| compound | space group | case | functional | remark | calculated smallest direct gap [eV] | measured |
|---|---|---|---|---|---|---|
| zinc-blende SiGe | F-43m | (110) surface, 11.8 Å film, hydrogen-capped | PBE0@PBE | - | 2.209 | - |
| ZnCdO2 | P4/mmm | (110) slab, film thickness 9.0 Å | r²SCAN | - | 1.954 | - |
| Bi2Te2S | R3m | sheet, 2-layer slab | r²SCAN | - | 0.769 | bulk Bi2Te2S (R-3m): band gap 0.22 eV (polycrystal, from the Seebeck coefficient against temperature) |
| In2TeSe | R3m | - | PBE+D3 | doubtful: the gap is so narrow that the bands may be crossed or inverted | 0.104 | - |
| Ge2Si | Pmn21 | (100) surface, 4.0 Å film, hydrogen-capped | HSE06 | - | 2.907 | - |
| GeSnO4 | Cmmm | (010) slab, film thickness 6.6 Å | HSE06@PBE | - | 2.976 | - |
| Ga3As2Sb | Imm2 | - | PBE | - | 0.174 | - |
| GeSb2Se4 | R3m | - | HSE06 | doubtful | 0.497 | - |
| tantala | Cmmm | (010) slab, film thickness 6.6 Å | PBE | - | 2.924 | bulk Ta2O5 (Amm2): band gap 4.0 eV (powder, diffuse reflectance) |
| 2H-lead(II) iodide | - | sheet, 3-layer slab | HSE06@PBE | - | 2.958 | bulk PbI2 (hexagonal, P-3m1): band gap 2.3 eV (300 K, direct) |
| Ge2PBr | Pmn21 | - | vdW-DF-cx | - | 1.172 | - |
| Mg4S3Te | P3m1 | - | HSE06@PBE | - | 2.174 | - |
| rock-salt magnesium selenide | Fm-3m | (001) slab, film thickness 10.9 Å | revPBE | - | 2.308 | bulk MgSe (zincblende, F-43m): band gap 4.0 eV |
| indium antimonide | - | (110) film, roughly 11 Å in thickness, outermost Sb sites occupied by P | PBE0@PBE | - | 1.444 | - |
| Bi2SSeTe | R3m | sheet, 2-layer slab | optB88-vdW | - | 0.570 | - |
| skippenite (Bi2Se2Te) | - | sheet, layer number N = 1 | HSE06@PBE | - | 1.908 | bulk Bi2Se2Te (alloy, R-3m): band gap 0.25 eV (ARPES at 10-80 K) |